First-principles data

Task: estimate the MACE-MPA-0 (machine-learned potential) result for TiCuNi3Al [Amm2] (remark: without LO-TO splitting).
Answer: top zone-centre optical mode 328 cm⁻¹

Q: What does DFT (r2SCAN) give for Bi3SbV4O16 [P2]?
A: The V/N is 13.3 Å^3/atom.

Task: estimate the PET-OMat-S (machine-learned potential) result for UNiP2 [P4/nmm].
Answer: elastic constant C44 84.94 GPa, polycrystalline Poisson's ratio ν (Hill average) 0.267, longitudinal sound speed in the polycrystalline material 4.983 km s⁻¹, speed of sound (shear waves, polycrystal) 2.808 km s⁻¹ and elastic-constant Debye temperature TD 370.5 K

Q: What does DFT (PBEsol) give for Ga3N2As [I-4m2]?
A: The elastic constant C33 is 159.0 GPa, the elastic constant C44 is 77.62 GPa, the polycrystalline Poisson's ratio ν (Hill average) is 0.305, the empirically predicted hardness HV is 8.631 GPa, the longitudinal sound speed in the polycrystalline material is 5.853 km s⁻¹ and the speed of sound (shear waves, polycrystal) is 3.101 km s⁻¹.

Task: estimate the hybrid DFT (HSE06) result for Cu2HgSnSeTe3 [Cm] (remark: doubtful: it includes the strain energy of another functional's geometry).
Answer: enthalpy of formation -0.29 eV atom⁻¹

Task: estimate the DFT (PBEsol) result for Na2O [P-3m1].
Answer: V/N 18.7 Å^3/atom
As measured, Na2O (Fm-3m) has a volume of 14.25 Å³/atom (diffraction).

Task: estimate the GFN1-xTB (tight binding) result for W3NbS3Se5 [P3m1].
Answer: V/N 17.8 Å^3/atom

Task: estimate the hybrid DFT (HSE06) result for AuPd3Lu [P-1] (remark: doubtful: it includes the strain energy of another functional's geometry).
Answer: ΔE relative to the Cm configuration 14.50 meV atom⁻¹